Calculated properties

| Formula | Symmetry | Case | Method | Bulk modulus K [GPa] | measured |
|---|---|---|---|---|---|
| AgCuTi | P3m1 | - | r2SCAN meta-GGA | 116 | - |
| Sc3GaN4 | Cm | - | DFT (PBEsol) | 157 | - |
| NaInSe2 | R-3m | - | DFT (PBEsol) | 42 | - |
| RhTe | P63/mmc | - | DFT (PBEsol) | 145 | - |
| GaBP2 | P3m1 | - | PET-OMAD-S (machine-learned potential) | 107 | - |
| Hg2SSe | P3m1 | - | Stillinger-Weber (force field) | 59 | - |
| ZrGeO4 | I41/a | - | DFT (PBEsol) | 224 | bulk modulus 238 GPa (high-pressure angle-dispersive powder X-ray diffraction) |
| KNa3F4 | Pm-3m | - | DFT (PBE) | 39 | - |
| delafossite CuAlO2 | R-3m | - | r2SCAN meta-GGA | 190 | bulk modulus 200 GPa (high-pressure X-ray diffraction) |
| fcc Re | - | - | r2SCAN meta-GGA | 389 | Re (P63/mmc): bulk modulus 370 GPa |
| NaMgAs | P4/nmm | - | PET-OMAD-S (machine-learned potential) | 32 | - |
| rock-salt RbI | Fm-3m | - | DFT (PBEsol) | 11 | bulk modulus 10.5 GPa (rock-salt) |
| K2HI | P4/mmm | - | DFT (PBEsol) | 12 | - |
| cassiterite (SnO2) | - | pressurized to 3 GPa | DFT (PBEsol) | 206 | SnO2 (P42/mnm) at ambient pressure: bulk modulus 212.3 GPa (adiabatic) |
| orthorhombic SiS2 | Ibam | - | PBE+D3(BJ) | 17 | - |
| Ti2Mo2CN | I-4m2 | - | MACE-MPA-0 (machine-learned potential) | 162 | - |
| HfWN | P3m1 | - | MACE-MPA-0 (machine-learned potential) | 221 | - |
| HfRuNiSi2 | I-4m2 | - | PET-OMat-S (machine-learned potential) | 186 | - |
| HfNiGe | F-43m | - | DFT (PBEsol) | 160 | - |
| Mg4PbGe | P4/mmm | - | PET-OMAD-S (machine-learned potential) | 42 | - |
| half-Heusler YNiSb | - | - | DFT (PBEsol) | 101 | - |
| D022 TaNi3 | I4/mmm | - | DFT (PBEsol) | 246 | - |
| ZB InP | - | - | DFT (PBEsol) | 66 | bulk modulus 71 GPa (from measured elastic constants) |
| TiRuPtSi2 | I-4m2 | - | PET-OMat-S (machine-learned potential) | 182 | - |